{"compound": "Rb2HgSnTe4", "space_group": "I-42m", "method": "r²SCAN+rVV10", "field gradient Vzz (Te) [×10²¹ V/m²]": -45.6, "field gradient's asymmetry (Te)": 1}
{"compound": "AlLiCs2Br6", "space_group": "No. 225", "method": "r²SCAN+rVV10", "electrons per atom (filled shells, Cs 5p)": 6.0, "band centre from the valence band top (filled shells, Cs 5p) [eV]": -6.48, "electrons per atom (filled shells, Al 3p)": 1.6, "electrons per atom (filled shells, Br 4p)": 5.6, "band centre from the valence band top (filled shells, Br 4p) [eV]": -1.48}
{"compound": "Co4SrB4", "space_group": "No. 86", "method": "DFT-r2SCAN", "log moment slope with log volume": 1.47, "hydrostatic bulk modulus [GPa]": 194}
{"compound": "CmPtAs", "space_group": "No. 187", "method": "DFT-r2SCAN", "site moments (Cm) [μB]": 6.90, "site moments (As) [μB]": -0.04}
{"compound": "Sc2WH6", "space_group": "Fm-3m", "method": "DFT-r2SCAN", "mean electron mass [electron masses]": 0.66}
{"compound": "Ag7Au2Al2", "space_group": "C2/m", "method": "DFT-r2SCAN", "interband ε2 (3 eV)": 7.9, "interband ε2 (5 eV)": 3.8}
{"compound": "CuZr2Ge4", "space_group": "No. 63", "method": "DFT-r2SCAN", "mean Bader basin volume (Zr) [Å³]": 14.4, "mean Bader basin volume (Cu) [Å³]": 12.8, "mean Bader basin volume (Ge) [Å³]": 19.8}
{"compound": "Cr2BaNaF9", "space_group": "No. 14", "method": "r²SCAN+U", "volume [Å³ per atom]": 13, "measured": "volume = 13.15 Å³/atom (diffraction)"}